Calculated properties

GaHgO2 (P63/mmc) was studied in r²SCAN (remark: doubtful: it includes the strain energy of another functional's geometry), where its heat of formation equals -1.29 eV/atom.
AlAgO2 (P63/mmc) (at 8 GPa) was studied in PET-OMat-S (machine-learned potential), where its Tr(κ_L)/3 at 300 K equals 50.84 W m⁻¹ K⁻¹, its in-plane (⊥ c) lattice thermal conductivity at 300 K equals 55.23 W m⁻¹ K⁻¹, its c-axis component of the lattice thermal conductivity tensor at 300 K equals 42.06 W m⁻¹ K⁻¹ and its mean phonon thermal conductivity κ_ph at 300 K, excluding phonon-isotope scattering equals 51.67 W m⁻¹ K⁻¹.
Within AM05, cubic ReO3 (Pm-3m) (-1% biaxial strain in the (111) plane) is found to have a volume per atom of 13.0 Å3/atom. In experiments on unstrained ReO3 (Pm-3m), the volume is 13.02 Å³/atom (diffraction).
AlLaO3 (P-6m2) was studied in HSE03, where its calculated direct band gap equals 3.325 eV. As measured, AlLaO3 (perovskite, R-3c) has a band gap of 5.6 eV.